Computed values

compound; space group; theory; mean atomic volume [A^3/atom]; experiment
SrMgIn3; I-4m2; r2SCAN; 28; -
tetragonal GaCaSr3; P42/mnm, no. 136; r2SCAN; 43; -
(H5O2)(BF4); P21/c; r2SCAN+rVV10; 9; volume 9.41 Å³/atom (diffraction)
tetragonal K2IF; P4/nmm, no. 129; r2SCAN+rVV10; 30; -
Ca2Zn2Ga; Immm; r2SCAN; 22; -
monoclinic CeAs2P3; P21/m, no. 11; r2SCAN; 22; -
Mn2RuZnN; P4/mmm; r2SCAN; 12; -
monoclinic Mo2AlAgO8; C2/c, no. 15; r2SCAN; 14; -